First-principles data

1. Zn4BeMgSe6 [P3m1]: PET-OMat-S (machine-learned potential) (remark: without LO-TO splitting) highest Γ-point phonon frequency 515 1/cm
2. L12 Rh3Zr, +1.2% (111) biaxial strain: HSE03 calculated band gap 0.00 eV
3. Ge2Sn4SiC [Amm2], +1.6% uniaxial strain parallel to [100]: PET-MAD-S 1.6 (machine-learned potential) min. optical phonon freq. at Γ (imag. as negative) 47.99 1/cm
4. Sc2CuAgSe4 [I-42m], uniaxial [001] strain of +1.5%, laterally clamped: HISS+SOC calculated direct gap Eg,dir 2.664 eV
5. ordered AuAl0.5Ga0.5S2 [I-4]: DFT (PBEsol) hole conductivity effective mass (directional harmonic mean) 0.194 m_e
6. ZnKSb [F-43m]: DFT-LDA incompressibility 38 GPa
7. stannite InZn2CuS4 [I-42m], +2.4% uniaxial strain parallel to [110]: PET-MAD-S 1.6 (machine-learned potential) V/N 20.6 A^3/atom
8. YScAl2N4 [P2/m], +1.2% biaxial strain in the (001) plane: DFT (r2SCAN) maximum first-shell bond length around nitrogen 2.327 Å, out-of-plane strain normal to (001) -0.466 %
9. CaF2 [Fm-3m], -2% uniaxial strain along [110]: DFT (r2SCAN) (remark: without LO-TO splitting) highest Γ-point phonon frequency 337 1/cm [measured: unstrained CaF2 (fluorite, Fm-3m): highest zone-centre phonon 323 cm⁻¹ (single crystal, 300 K, Raman spectroscopy)]
10. CdMg2Be3Se6 [C2]: DFT (PBEsol) conduction-band effective mass 0.19 m_e
11. Ga3AlPBi3 [Pmm2], at the lattice parameters of Ga3AlPSb3: DFT-LDA calculated band gap 0.00 eV
12. Ag2YSi2 [I4/mmm]: MS2 near-Fermi-level density of states (DOS, window half-width ≈ 0.2 eV) 0.200 states/eV per atom